Crystal; Symmetry; System; Method; Remark; Result; measured
AgCuSn; I4/mmm; -; PET-MAD-S 1.6 (machine-learned potential); -; frequency of the lowest Γ-point optical mode (negative values denote imaginary frequencies) 62.19 cm⁻¹; -
orthorhombic AsNbPTa; #44; -; PBE; -; electronic density of states near the Fermi level (within about 0.2 eV) 0.176 states/eV per atom; -
rhombohedral Bi₃Pt₂Sb; #148; -; PBEsol; -; "elastic stiffness coefficient c33 143.4 GPa; elastic stiffness coefficient c44 46.49 GPa"; -
zinc blende gallium(III) arsenide; #216; (110) slab, film thickness 22.0 Å; HSE06@PBE; -; ionization potential 5.2 eV; ionisation energy 5.56 eV (single crystal, (110) face, cleaved surface, photoelectric yield)
B11 AgTi; -; -; PBE; -; ΔEf -0.1 eV atom⁻¹; formation enthalpy -3.199 kJ/mol (powder, direct synthesis calorimetry)
tetragonal ordered In₀.₂₅Al₀.₇₅As; #115; neutral Al monovacancy (V_Al) (site 2 of 2), 32-atom simulation cell; PBE; -; "average outward movement of the atoms coordinating the defect site -0.064 Å; maximum host-atom displacement 0.097 Å"; -
orthorhombic AlAs₂Ga₂Sb; #44; (010) slab, film thickness 8.3 Å; PBE; doubtful: it includes the strain energy of another functional's geometry; γ_surf 0.6 J/m2; -
monoclinic CSi₄; #8; neutral Si monovacancy (V_Si) (site 8 of 8), Si-rich case, periodic cell with 30 atoms; PBEsol; -; energy of formation 0.9 eV; -
orthorhombic ordered W₀.₂₅Mo₀.₇₅S₂; #25; -; HSE06@PBE; -; "calculated largest gap near EF 1.367 eV; calculated electronic gap between occupied and empty levels 1.367 eV"; -
monoclinic ordered Ta₀.₇₅Nb₀.₂₅P; #5; -; PBEsol; -; calculated band-gap energy 0.0 eV; -
orthorhombic ordered Hf₀.₅Ti₀.₅Si₂; #22; -; PBE; doubtful: it includes the strain energy of another functional's geometry; ΔEf -0.5 eV atom⁻¹; -
trigonal BiTeI (bismuth telluride iodide); #156; neutral Bi monovacancy (V_Bi), 27-atom simulation cell; PBE+D3; doubtful: the moment doesn't fit the electron count, so bands are partly filled on this k-mesh; "calculated largest gap near EF 1.115 eV; calculated electronic gap between occupied and empty levels 0.000 eV"; undoped BiTeI (P3m1): optical gap 0.45 eV (295 K, indirect edge, includes participating phonon energy, absorption edge)